{"compound": "HfNi3", "space_group": "R-3m", "system": "holes", "method": "HSE06+SOC", "peak τ-scaled power factor σS²/τ at 600 K [×10¹⁰ W/(m K² s)]": 1.0, "peak τ-scaled power factor σS²/τ at 900 K [×10¹⁰ W/(m K² s)]": 5.4}
{"compound": "monoclinic CaSnV2O8", "space_group": "C2/m", "system": "n-type carriers", "method": "r2SCAN+SOC", "thermoelectric power (TEP) at 600 K with doping of 1e+18 per cubic centimetre [μV/K]": -776, "thermoelectric power (TEP) at 600 K with doping of 1e+19 per cubic centimetre [μV/K]": -577, "thermoelectric power (TEP) at 600 K with doping of 1e+20 per cubic centimetre [μV/K]": -379, "thermoelectric power (TEP) at 600 K with doping of 1e+21 per cubic centimetre [μV/K]": -180}
{"compound": "orthorhombic SrMgGe", "space_group": "Pnma", "system": "for T = 600 K", "method": "r2SCAN", "lattice contribution to the thermal conductivity along a within one grain of size 100 nm [W m-1 K-1]": 1.3, "intragrain lattice thermal conductivity along b for a grain size of 100 nm [W m-1 K-1]": 1.6, "c-axis lattice thermal conductivity of a single 100 nm grain [W m-1 K-1]": 1.2}
{"compound": "monoclinic ScP3O9", "space_group": "Cc", "method": "r2SCAN", "NLO coefficient d_powder [pm/V]": 0.57, "maximum SHG coefficient d for parallel pump and harmonic polarizations [pm/V]": 0.92, "Miller's ratio [pm/V]": 0.134}
{"compound": "orthorhombic Ba3In2P4", "space_group": "Pnnm", "method": "r2SCAN+rVV10", "rms vibrational amplitude of barium along a single axis at T = 298 K [Å]": 0.110, "rms vibrational amplitude of indium along a single axis at T = 298 K [Å]": 0.097, "rms vibrational amplitude of phosphorus along a single axis at T = 298 K [Å]": 0.100}
{"compound": "MgCd2ZnTe4", "space_group": "I-4", "method": "r2SCAN+rVV10 and r2SCAN", "remark": "signs depend on the cell's orientation", "piezoelectric constant e14 [C m⁻²]": -0.09, "piezoelectric constant e15 [C m⁻²]": 0.01, "piezoelectric constant e31 [C m⁻²]": 0.00, "piezoelectric constant e36 [C m⁻²]": -0.07}
{"compound": "orthorhombic Sc3AsO7", "space_group": "C2221", "method": "r2SCAN", "NLO coefficient d_powder [pm/V]": 0.03, "maximum SHG coefficient d for parallel pump and harmonic polarizations [pm/V]": 0.05, "Miller's ratio [pm/V]": 0.001}
{"compound": "cubic MgVO2", "space_group": "Fd-3m", "system": "for T = 600 K", "method": "r2SCAN+U", "ω at 50% κ_ph accumulation (100 nm grains) [1/cm]": 148, "ω at 90% κ_ph accumulation (100 nm grains) [1/cm]": 350}
{"compound": "triclinic Rb3In(IO3)6", "space_group": "P-1", "method": "r2SCAN", "Fröhlich coupling constant α for electrons": 3.12, "binding energy of the electron polaron [meV]": 125, "electron effective mass including polaronic renormalisation [m₀]": 1.6, "Fröhlich coupling constant α for holes": 4.73, "polaronic binding energy of a hole [meV]": 197, "effective LO phonon energy ħω_LO [meV]": 38}
{"compound": "rhombohedral Ba2CoB6O12", "space_group": "R-3", "method": "r2SCAN+U", "phonon cut-off frequency ν_max [1/cm]": 1542, "average phonon frequency [1/cm]": 576, "Θ_D from the first moment of the phonon DOS [K]": 1105, "max. phononic bandgap width [1/cm]": 177, "vibrational energy at 0 K [meV/atom]": 107.2, "gravimetric heat capacity at constant volume (298 K) [J/(g K)]": 0.531}
{"compound": "orthorhombic CaBi2O4", "space_group": "Imma", "method": "HSE06+SOC", "intrinsic thermopower at 900 K [μV/K]": -136}
{"compound": "protoenstatite (MgSiO3)", "system": "for T = 600 K", "method": "r2SCAN", "cubic anharmonic force as a percentage of the harmonic force at classical thermal displacements": 19, "percent of heat-carrying phonon scattering due to four-phonon processes": 15, "coherences' conductivity κ_C as a percentage of total lattice thermal conductivity": 36}
{"compound": "4H-SiC", "method": "r2SCAN", "energy of the nonpolar reference structure relative to the polar phase [meV/atom]": 824}
{"compound": "tetragonal Ca7Ni4Sn13", "space_group": "P4/m", "system": "Ca(2p) photoemission peak, reference: calcium, in space group 225", "method": "r2SCAN", "BE relative to E_F [eV]": 345.55, "shift in binding energy [eV]": -0.65, "initial-state contribution to the core-level shift [eV]": -0.93, "screening contribution to the core-level shift [eV]": 0.28}
{"compound": "Mn5CrO8", "space_group": "C2/m", "system": "at 300 K", "method": "r2SCAN+U", "median mean free path of heat-carrying phonons [nm]": 64, "median group velocity v_g of the heat carriers [km/s]": 3.4, "median lifetime of heat-carrying phonons [ps]": 16}
{"compound": "orthorhombic Na2LiAlP2", "space_group": "Cmce", "method": "r2SCAN", "cell volume per atom [Å3/atom]": 19, "experiment": "volume = 19.00 Å³/atom (diffraction)"}
{"compound": "triclinic GaPSe3S", "space_group": "P1", "method": "r2SCAN and r2SCAN+rVV10", "max. EO coefficient r_ij [pm/V]": 8.37, "largest product of the cubed refractive index and the Pockels coefficient [pm/V]": 138, "maximum n³r/ε with ε along the applied field [pm/V]": 15.4}
{"compound": "tetragonal Zn2GeSiAs4", "space_group": "I-4", "method": "r2SCAN", "remark": "signs depend on the cell's orientation", "SHG tensor component d14 [pm/V]": 144, "SHG tensor component d31 [pm/V]": -8.73}
{"compound": "orthorhombic Al4CO4", "space_group": "Cmc21", "method": "HSE06", "optical permittivity ε_opt": 3.07, "n": 1.75, "refractive index anisotropy (Δn)": 0.029, "below-bandgap Fresnel reflectance": 0.075, "high-frequency polarizability α_∞ [Å³ per formula unit]": 10.9, "experiment": "Al4CO4 (orthorhombic): refractive index = 1.985 (at 589 nm, least principal value)"}
{"compound": "monoclinic Ga2Se2S", "space_group": "Cc", "system": "n-type carriers", "method": "HSE06+SOC", "thermoelectric power (TEP) at room temperature with doping of 1e+18 per cubic centimetre [μV/K]": -300, "thermoelectric power (TEP) at room temperature with doping of 1e+19 per cubic centimetre [μV/K]": -126, "thermoelectric power (TEP) at room temperature with doping of 1e+20 per cubic centimetre [μV/K]": -34}
{"compound": "tetragonal LaZn2PN4", "space_group": "I-42m", "system": "p-type carriers", "method": "r2SCAN+SOC", "thermoelectric power (TEP) at room temperature with doping of 1e+18 per cubic centimetre [μV/K]": 548, "thermoelectric power (TEP) at room temperature with doping of 1e+19 per cubic centimetre [μV/K]": 352, "thermoelectric power (TEP) at room temperature with doping of 1e+20 per cubic centimetre [μV/K]": 181, "thermoelectric power (TEP) at room temperature with doping of 1e+21 per cubic centimetre [μV/K]": 108}
{"compound": "ScSi4B18C", "space_group": "C2/m", "method": "r2SCAN", "mean on-site interatomic force constant (IFC) for Sc [N/m]": 62, "mean on-site interatomic force constant (IFC) for Si [N/m]": 287, "mean on-site interatomic force constant (IFC) for B [N/m]": 347, "mean on-site interatomic force constant (IFC) for C [N/m]": 410}
{"compound": "orthorhombic MgRhIr2", "space_group": "Imm2", "method": "r2SCAN", "critical temperature T_c (Coulomb pseudopotential μ* = 0.10) [K]": 0.00, "critical temperature T_c (Coulomb pseudopotential μ* = 0.16) [K]": 0.00}
{"compound": "orthorhombic SiNF", "space_group": "Pmn21", "method": "r2SCAN and r2SCAN+rVV10", "static k value": 5}